{"compound": "NbZrW", "space_group": "Imma", "method": "PET-MAD-S 1.6 (machine-learned potential)", "remark": "without LO-TO splitting", "top optical phonon [cm-1]": 325}
{"compound": "Ta4WV", "space_group": "P4/mmm", "method": "DFT (r2SCAN)", "remark": "without LO-TO splitting", "top optical phonon [cm-1]": 219}
{"compound": "Sn2PbGeSe8", "space_group": "P2/m", "system": "+4.5% shear strain between [100] and [010]", "method": "rVV10", "mean distance to the nearest neighbour [Å]": 2.791, "shortest distance from Sn to its first shell of neighbours [Å]": 2.778, "longest distance from Sn to its first shell of neighbours [Å]": 2.890}
{"compound": "Sn3Pb2Si3", "space_group": "P3m1", "system": "on the lattice of Sn3Ge2Si3", "method": "AM05", "density of states within about 0.2 eV of the Fermi level [states/eV per atom]": 0.139}
{"compound": "Li5PS", "space_group": "P4/mmm", "method": "DFT (r2SCAN)", "lattice constant a [Å]": 4.065, "lattice constant c [Å]": 5.986, "density [g/cm³]": 1.641, "mean distance to the nearest neighbour [Å]": 2.496, "shortest distance from P to its first shell of neighbours [Å]": 2.596, "longest distance from P to its first shell of neighbours [Å]": 2.874}
{"compound": "LiIn2SbTe2", "space_group": "I-4m2", "system": "+1.5% biaxial strain in the (110) plane", "method": "DFT (r2SCAN)", "lowest optical phonon at the zone centre (negative if imaginary) [cm⁻¹]": 39.34}
{"compound": "HfTaS3Se", "space_group": "P3m1", "method": "rVV10", "elastic constant C33 [GPa]": 48.29, "elastic constant C44 [GPa]": 12.65, "Poisson's ratio (Hill average)": 0.240}
{"compound": "InGaS3", "space_group": "Cmc21", "system": "-3% uniaxial strain along [100], other dimensions held", "method": "HSE06+D3(BJ)", "calculated smallest direct gap [eV]": 3.140, "energy relative to the unstrained cell [meV/atom]": 7.994, "uniaxial stress, positive in tension [GPa]": -4.096, "experiment": "unstrained InGaS3 (P61): band gap 2.73 eV (imaging spectroscopic ellipsometry)"}
{"compound": "NbWMo4", "space_group": "P3m1", "method": "DFT (PBEsol)", "lowest optical phonon at the zone centre (negative if imaginary) [cm⁻¹]": 168.5, "resistivity from phonons at 300 K (in the basal plane) [μΩ cm]": 4.683, "resistivity from phonons at 300 K (along c) [μΩ cm]": 4.664, "electron-phonon coupling constant λ": 0.295, "electrons' mean free path at 300 K [nm]": 16.47}
{"compound": "Pt3Ni2In", "space_group": "P4/mmm", "method": "DFT (r2SCAN)", "transverse speed of sound in a polycrystal [km/s]": 1.719, "elastic Debye temperature [K]": 237.5}
{"compound": "ordered Ga0.5Al0.5P0.5Sb0.5", "space_group": "P-4m2", "system": "at 3 GPa", "method": "PET-MAD-S 1.6+D3(BJ) (machine-learned potential)", "volume [Å³/atom]": 23.1}
{"compound": "SrBe2P2", "space_group": "I4/mmm", "method": "DFT (PBEsol)", "lowest optical phonon at the zone centre (negative if imaginary) [cm⁻¹]": 112.3}
{"compound": "Mg3Zr2", "space_group": "R-3m", "method": "HISS", "lowest optical phonon at the zone centre (negative if imaginary) [cm⁻¹]": 65.26}
{"compound": "KNaLiP", "space_group": "R3m", "method": "PET-OMat-S (machine-learned potential)", "remark": "without LO-TO splitting", "top optical phonon [cm-1]": 324}
{"compound": "SnMo4S3Se7", "space_group": "P3m1", "method": "r²SCAN+rVV10", "energy of formation [eV/atom]": -0.48}
{"compound": "Na2HgSiS2Se2", "space_group": "Fmm2", "method": "DFT (r2SCAN)", "energy of formation [eV/atom]": -0.84}
{"compound": "Pb3HgSTe3", "space_group": "Amm2", "method": "DFT (r2SCAN)", "energy of formation [eV/atom]": -0.42}
{"compound": "TiTaW2Si2", "space_group": "Fmm2", "method": "MACE-MPA-0 (machine-learned potential)", "volume [Å³/atom]": 15.0}
{"compound": "BaCu2As2", "space_group": "P4/mmm", "method": "rev-vdW-DF2", "volume [Å³/atom]": 21.5}
{"compound": "TaWRu3Co3", "space_group": "P4mm", "method": "rSCAN", "density of states within about 0.2 eV of the Fermi level [states/eV per atom]": 0.782}
{"compound": "Sn2Se3", "space_group": "R-3m", "method": "r²SCAN+rVV10", "density [g/cm³]": 6.055, "mean distance to the nearest neighbour [Å]": 2.777, "lattice constant a [Å]": 3.980, "lattice constant c [Å]": 28.45, "mean distance from the Se site to its first shell of neighbours [Å]": 2.835}
{"compound": "RbKNaRhH6", "space_group": "P3m1", "method": "rev-vdW-DF2", "energy of formation [eV/atom]": -0.34}
{"compound": "LuScTi2O7", "space_group": "C2", "method": "DFT (PBEsol)", "remark": "doubtful", "mean electron mass [m_e]": 3.56}
{"compound": "CsK2SbO4", "space_group": "I-42m", "system": "at 5 GPa", "method": "DFT (r2SCAN)", "volume [Å³/atom]": 19.3}
{"compound": "MgHgO2", "space_group": "R-3m", "system": "at 4 GPa", "method": "GW (G₀W₀@PBE)", "calculated smallest direct gap [eV]": 3.354}
{"compound": "VW3", "space_group": "P4/mmm", "method": "hybrid DFT (HSE06)", "remark": "without LO-TO splitting", "top optical phonon [cm-1]": 305}
{"compound": "ordered Al0.25In0.5Ga0.25P0.25Sb0.75", "space_group": "Pm", "method": "DFT (r2SCAN)", "density of states within about 0.4 eV of the Fermi level [states/eV per atom]": 0.086, "highest zone-centre vibration of the computed cell [cm⁻¹]": 344.1, "energy of mixing from In3GaPSb3 and Al3GaPSb3 in the Amm2 structure [meV/atom]": 17.17}
{"compound": "ordered Cd0.5Zn0.5S0.5Se0.5", "space_group": "R3m", "system": "-1.5% uniaxial strain along [0001]", "method": "Stillinger-Weber (force field)", "volume [Å³/atom]": 23.4}
{"compound": "ordered ZnGe0.5Si0.5As2", "space_group": "I-4", "method": "PBE0", "calculated band gap [eV]": 2.01}
{"compound": "KLiSO4 (lithium potassium sulfate)", "space_group": "F-43m", "method": "DFT (PBEsol)", "shear modulus (Hill average) [GPa]": 6.63, "Young's modulus (Hill average) [GPa]": 18.91, "elastic constant C11 [GPa]": 43.92, "elastic constant C12 [GPa]": 41.77, "elastic constant C44 [GPa]": 17.30}
{"compound": "SnGe4O9", "space_group": "C2", "method": "DFT (r2SCAN)", "lowest optical phonon at the zone centre (negative if imaginary) [cm⁻¹]": 46.99, "mean electronic relative permittivity": 3.731, "long-wavelength refractive index (mean over directions)": 1.931}
{"compound": "rhombohedral perovskite BiAlO3", "method": "r²SCAN+D3(BJ)-ATM", "lowest optical phonon at the zone centre (negative if imaginary) [cm⁻¹]": 78.91, "mean electronic relative permittivity": 5.476, "long-wavelength refractive index (mean over directions)": 2.340, "birefringence (extraordinary less ordinary index)": -0.060}